{"compound": "CoCu₂Al", "space_group": "P2/m", "method": "GGA-PBE", "energy of formation [eV per atom]": -0.14}
{"compound": "LuScN₂", "space_group": "C2/m", "method": "AM05", "remark": "doubtful: it includes the strain energy of another functional's geometry", "energy of formation [eV per atom]": -1.93}
{"compound": "Al₄Se₃S", "space_group": "P3m1", "system": "+1.5% (0001) biaxial strain", "method": "PBE+D3(BJ)", "hole mass (harmonic mean over directions) [m_e]": 0.446, "energy relative to the unstrained cell [meV/atom]": 3.721, "mean in-plane stress, positive in tension [GPa]": 1.681}
{"compound": "SiGe₃", "space_group": "P4̄m2", "system": "+3.6% (001) biaxial strain", "method": "SevenNet-l3i5 (machine-learned potential)", "remark": "without LO-TO splitting", "top optical phonon [cm⁻¹]": 323}
{"compound": "NiAg", "space_group": "P-6m2", "method": "GGA-PBE", "density [g/cm³]": 9.613, "mean distance to the nearest neighbour [Å]": 2.727, "lattice constant a [Å]": 2.733, "lattice constant c [Å]": 4.448, "mean distance from the Ni site to its 12 nearest neighbours [Å]": 2.730}
{"compound": "AlP", "space_group": "R-3m", "system": "on the lattice of GaP", "method": "GGA-PBE", "hole mass (harmonic mean over directions) [m_e]": 0.240}
{"compound": "beta-silicon nitride", "space_group": "P6₃/m", "system": "+2% biaxial strain parallel to (0001), zero out-of-plane strain", "method": "GGA-PBE", "hole mass (harmonic mean over directions) [m_e]": 1.136, "mean in-plane stress, positive in tension [GPa]": 10.85}
{"compound": "EuRhTl", "space_group": "Pnma", "method": "PBE+U", "largest spin moment on one atom [μB]": 6.730}
{"compound": "ZnIn₅", "space_group": "R32", "system": "-0.5% (0001) biaxial strain", "method": "r²SCAN", "density of states within about 0.2 eV of the Fermi level [states/eV per atom]": 0.426, "mean in-plane stress, positive in tension [GPa]": -0.314}
{"compound": "ZrSi₃C₂Ge₂", "space_group": "R3m", "method": "PET-OMat-S (machine-learned potential)", "volume [Å³ per atom]": 15.2}
{"compound": "ScInN₂", "space_group": "P4/mmm", "method": "GGA-PBEsol", "bulk modulus [GPa]": 194}
{"compound": "CuInSSe", "space_group": "I212121", "system": "-4.5% biaxial strain in the (001) plane", "method": "LDA", "energy relative to the unstrained cell [meV/atom]": 22.53, "mean in-plane stress, positive in tension [GPa]": -3.740}
{"compound": "CrTiNbN₃", "space_group": "P3m1", "method": "GGA-PBEsol", "net moment [μB per atom]": 0.37}
{"compound": "gallium nitride", "system": "+3% (0001) biaxial strain", "method": "GGA-PBEsol", "strain normal to the (0001) plane [%]": -1.411}
{"compound": "Al₄N₃P", "space_group": "P4̄3m", "method": "optB88-vdW", "Vickers hardness (empirical estimate) [GPa]": 13.27, "longitudinal speed of sound in a polycrystal [km/s]": 9.565, "transverse speed of sound in a polycrystal [km/s]": 5.471, "elastic Debye temperature [K]": 773.9}
{"compound": "TaTiS2Se2", "space_group": "P-6m2", "method": "PBE+D3(BJ)", "volume [Å³ per atom]": 19.9}
{"compound": "Ga₂AlN₃", "space_group": "P3m1", "system": "+2% (0001) biaxial strain", "method": "GGA-PBEsol", "remark": "without LO-TO splitting", "top optical phonon [cm⁻¹]": 731}
{"compound": "Cd₃SnTe₄", "space_group": "R3m", "system": "fixed SnGe₃Te₄ cell", "method": "PET-OMat-S (machine-learned potential)", "remark": "without LO-TO splitting", "top optical phonon [cm⁻¹]": 100}
{"compound": "Fe₃RhN", "space_group": "Pm3̄m", "method": "LDA", "lattice constant a [Å]": 3.713, "density [g/cm³]": 9.227, "mean distance to the nearest neighbour [Å]": 2.010, "shortest distance from Rh to its first shell of neighbours [Å]": 2.626, "longest distance from Rh to its first shell of neighbours [Å]": 2.626}
{"compound": "VPtNi", "space_group": "Pmmm", "system": "+3% (001) biaxial strain", "method": "MACE-MPA-0 (machine-learned potential)", "energy relative to the unstrained cell [meV/atom]": 31.22, "mean in-plane stress, positive in tension [GPa]": 11.86}
{"compound": "WSnS₃Se", "space_group": "P3m1", "system": "+2% (0001) biaxial strain", "method": "PBE+D3(BJ)", "density of states within about 0.2 eV of the Fermi level [states/eV per atom]": 0.249, "mean in-plane stress, positive in tension [GPa]": 2.303}
{"compound": "β-BiI", "space_group": "C2/m", "method": "revPBE+D3", "mean electron mass [electron masses]": 0.19, "expt.": "electron mass = 0.15 m_e (2.6e+18 carriers per cm³, in the basal plane, Shubnikov-de Haas cyclotron mass)"}
{"compound": "Co₂NiFe", "space_group": "I4/mmm", "method": "PET-OMat-S (machine-learned potential)", "bulk modulus [GPa]": 171}
{"compound": "Sr2HfTiO6", "space_group": "I4/m", "system": "+3.6% biaxial strain in the (001) plane, other dimensions held", "method": "PET-OMat-S (machine-learned potential)", "energy relative to the unstrained cell [meV/atom]": 34.27, "mean in-plane stress, positive in tension [GPa]": 10.79}